First-principles data

Within HSE06, Pb3CdSnS5 in R3m (uniaxial strain ε = -0.5% along [0001]) is found to have a lattice parameter along the a axis of 4.131 Å, a unit cell dimension c of 50.27 Å, a crystallographic density Dx of 6.793 g/cm³, an average nearest-neighbor distance of 2.889 Å, a shortest bond length from Sn to its first coordination sphere of 2.896 Å and a d_max from Sn to its first coordination shell of 2.907 Å. Within r²SCAN, CaBiS2Br in C2/m (+2% (010) biaxial strain) is found to have a lattice parameter along the a axis of 13.70 Å, a length of lattice vector b of 4.027 Å, a unit cell dimension c of 10.33 Å, a crystallographic density Dx of 4.583 g/cm³, an average nearest-neighbor distance of 2.718 Å and a shortest bond length from Br to its first coordination sphere of 2.866 Å. Within r²SCAN, CsSiS3 in P-1 (uniaxial strain ε = +1.5% along [100]) is found to have a lattice parameter along the a axis of 6.306 Å, a length of lattice vector b of 7.015 Å, a unit cell dimension c of 7.751 Å, a crystallographic density Dx of 2.995 g/cm³, an average nearest-neighbor distance of 2.423 Å and a shortest bond length from S to its first coordination sphere of 2.145 Å. WC-type RuB (+1.2% (11-20) biaxial strain) was studied in r²SCAN, where its lattice parameter along the a axis equals 2.877 Å, its unit cell dimension c equals 2.879 Å, its crystallographic density Dx equals 9.088 g/cm³, its average nearest-neighbor distance equals 2.189 Å, its shortest bond length from Ru to its first coordination sphere equals 2.189 Å and its d_max from Ru to its first coordination shell equals 2.200 Å. As measured, unstrained RuB (P-6m2) has a = 2.851, c = 2.855 Å (experimental value quoted from the source's ref. 10). Within r²SCAN, CsTiO6I in P312 (-2% (0001) biaxial strain) is found to have a lattice parameter along the a axis of 5.082 Å, a unit cell dimension c of 6.864 Å, a crystallographic density Dx of 4.367 g/cm³, an average nearest-neighbor distance of 2.017 Å, a shortest bond length from Ti to its first coordination sphere of 1.955 Å and a d_max from Ti to its first coordination shell of 1.955 Å. Within r2SCAN+D3(BJ), SeOF2 in Pca21 (at 4 gigapascals) is found to have a lattice parameter along the a axis of 5.221 Å, a length of lattice vector b of 7.073 Å, a unit cell dimension c of 5.840 Å, a crystallographic density Dx of 4.095 g/cm³, an average nearest-neighbor distance of 1.683 Å and a shortest bond length from F to its first coordination sphere of 1.728 Å. As measured, SeOF2 (Pca21) has a = 5.65, b = 7.46, c = 6.24 Å (diffraction, on the paper's own axes). CuAlS2 in R-3m was studied in r²SCAN, where its lattice parameter along the a axis equals 3.538 Å, its unit cell dimension c equals 20.49 Å, its crystallographic density Dx equals 3.470 g/cm³, its average nearest-neighbor distance equals 2.202 Å and its mean interatomic distance between sulfur and its 4 nearest neighbouring atoms equals 2.342 Å. Experimentally, CuAlS2 (chalcopyrite, I-42d) has a density of 3.47 g/cm³. vacancy-ordered double perovskite Rb2PtCl6 in Fm-3m was studied in PBEsol, where its lattice parameter along the a axis equals 9.883 Å, its crystallographic density Dx equals 3.982 g/cm³ and its average nearest-neighbor distance equals 2.582 Å. In the lab, it shows a = 9.9 Å (K2PtCl6 type (J1_1)) and a density of 3.94 g/cm³ (290.65 K).